| Compound | Space group | Case | Functional | Remark | Result | experiment |
|---|---|---|---|---|---|---|
| MnCo₃B₂ | Fmm2 | neutral V(B), 36-atom simulation cell | r2SCAN meta-GGA | - | DOS near E_F (about ±0.4 eV) 0.628 states/eV per atom; spin polarization near the Fermi level -24.59 %; total spin moment per cell 39.93 Bohr magnetons; maximum atom-resolved spin moment 3.081 Bohr magnetons | - |
| Au4Ag3Bi | Pmma | neutral Au-on-Ag antisite (site 3 of 3), 32-atom cell | HSE06 hybrid DFT | doubtful | DOS near E_F (about ±0.4 eV) 0.224 states/eV per atom | - |
| La₂Ir₄CuGa₃ | P-4m2 | neutral Ga(Ir) (site 1 of 3), 30-atom simulation cell | HSE06 hybrid DFT | - | DOS near E_F (about ±0.4 eV) 0.352 states/eV per atom | - |
| Sc₅CoZn₄ | P4/mmm | - | r2SCAN meta-GGA | - | DOS near E_F (about ±0.4 eV) 0.667 states/eV per atom; spin polarization near the Fermi level 4.45 %; maximum atom-resolved spin moment 1.409 Bohr magnetons | - |
| Sr₂PtPd₃ | R-3m | neutral V(Pt), 24-atom simulation cell | r2SCAN meta-GGA | - | DOS near E_F (about ±0.4 eV) 0.392 states/eV per atom | - |
| Sr₂MnPt₃Si₄ | P-4m2 | - | HSE06 hybrid DFT | - | DOS near E_F (about ±0.4 eV) 0.349 states/eV per atom; spin polarization near the Fermi level 3.04 %; maximum atom-resolved spin moment 4.127 Bohr magnetons | - |
| Hf4TiCrC4 | C2/m | neutral C vacancy (next to 1 Cr, 3 Hf and 2 Ti), 30-atom cell | AM05 | - | DOS near E_F (about ±0.4 eV) 0.663 states/eV per atom | - |
| MnFe₅CoNi₅ | P4mm | - | DFT (PBEsol) | - | DOS near E_F (about ±0.4 eV) 0.992 states/eV per atom; spin polarization near the Fermi level -5.44 %; maximum atom-resolved spin moment 2.514 Bohr magnetons | - |
| CoPt3 | Pm-3m | Be substituting for Co, 1 in 8 | r²SCAN+rVV10 | - | DOS near E_F (about ±0.4 eV) 0.785 states/eV per atom; spin polarization near the Fermi level -16.17 %; maximum atom-resolved spin moment 2.278 Bohr magnetons | - |
| BaCoGa₆ | P4/mmm | - | vdW-DF-cx | - | DOS near E_F (about ±0.4 eV) 0.511 states/eV per atom | - |
| MgLa₁₂Al₃ | P4/mmm | neutral Mg(La) (site 1 of 5), 32-atom simulation cell | r²SCAN+SOC | - | DOS near E_F (about ±0.4 eV) 1.125 states/eV per atom | - |
| Rb<sub>2</sub>Mo<sub>3</sub>As<sub>3</sub> | #187 | K substituting for Rb (site 1 of 2), substitution level 1/8 | HSE06 hybrid DFT | - | DOS near E_F (about ±0.4 eV) 0.303 states/eV per atom | - |
| MoCo₃Si₅ | I-4m2 | Ru(Co) (next to 8 Si), on 1 of 12 sublattice sites | r2SCAN meta-GGA | - | DOS near E_F (about ±0.4 eV) 0.289 states/eV per atom | - |
| PdCu₄Au₂ | P-4m2 | - | BLYP | - | DOS near E_F (about ±0.4 eV) 0.262 states/eV per atom | - |
| TaGeTe₄ | - | Si(Ge) in a sheet, on 1 of 6 sublattice sites | DFT-LDA | doubtful: the cells may differ in a second way, such as a distortion that only some of them made, so their differences needn't come from the stated change | DOS near E_F (about ±0.4 eV) 0.360 states/eV per atom | - |
| Rh2NiZn4 | I4/mmm | - | r²SCAN+SOC | - | DOS near E_F (about ±0.4 eV) 0.238 states/eV per atom | - |
| CaAgCu₄ | F-43m | - | DFT-LDA | - | DOS near E_F (about ±0.4 eV) 0.409 states/eV per atom | - |
| B2 IrAl | Pm-3m | Pd substituting for Ir, 1 in 16 | rev-vdW-DF2 | - | DOS near E_F (about ±0.4 eV) 0.361 states/eV per atom | - |
| Y4InS2 | P21/m | neutral S interstitial, 28-atom cell | r2SCAN meta-GGA | - | DOS near E_F (about ±0.4 eV) 0.545 states/eV per atom | - |
| NbMo₆ | C2/m | - | SCAN | - | DOS near E_F (about ±0.4 eV) 0.514 states/eV per atom | - |
| Sr₂Pd₄GeBi₃ | P-4m2 | neutral V(Pd) (site 2 of 3), 30-atom simulation cell | MS-B86bl | - | DOS near E_F (about ±0.4 eV) 0.518 states/eV per atom | - |
| Co20Al3B6 | Fm-3m | - | r2SCAN meta-GGA | - | DOS near E_F (about ±0.4 eV) 0.866 states/eV per atom; spin polarization near the Fermi level -51.38 %; maximum atom-resolved spin moment 1.410 Bohr magnetons | ordered moment 0.6 μB (for Co, thermomagnetic measurement) |
| Pd3AuSn2Sb6 | R-3 | - | r²SCAN+SOC | - | DOS near E_F (about ±0.4 eV) 0.427 states/eV per atom | - |
| NiBi | Cmcm | Al(Ni), on 1 of 12 sublattice sites | r2SCAN meta-GGA | - | DOS near E_F (about ±0.4 eV) 0.609 states/eV per atom | - |
| ZrTa2C3 | C2/c | neutral Ta vacancy (site 1 of 2), 36-atom cell | HSE06 hybrid DFT | - | DOS near E_F (about ±0.4 eV) 0.193 states/eV per atom | - |
| Hf₂WIrO₈ | Cmm2 | - | r²SCAN-L | - | DOS near E_F (about ±0.4 eV) 0.188 states/eV per atom | - |
| HfZr3 | Pmm2 | neutral C interstitial, 32-atom cell | r2SCAN meta-GGA | - | DOS near E_F (about ±0.4 eV) 0.867 states/eV per atom | - |
| SrAl | Cmcm | neutral Al vacancy (10-fold site), 32-atom cell | rMS-RPBEl | - | DOS near E_F (about ±0.4 eV) 0.687 states/eV per atom | - |
| MgCuIn4 | I4/mcm | neutral In vacancy, 24-atom cell | DFT (PBEsol) | - | DOS near E_F (about ±0.4 eV) 0.381 states/eV per atom | - |
| ZrRhSn | P-62c | - | r²SCAN-L | - | DOS near E_F (about ±0.4 eV) 0.400 states/eV per atom | - |
| Pt3Pd5 | R-3m | - | AM05 | - | DOS near E_F (about ±0.4 eV) 1.671 states/eV per atom | - |
| Sc₄Rh₂Ga | R-3m | Zn(Ga), on 1 of 4 sublattice sites | r2SCAN meta-GGA | - | DOS near E_F (about ±0.4 eV) 0.589 states/eV per atom | - |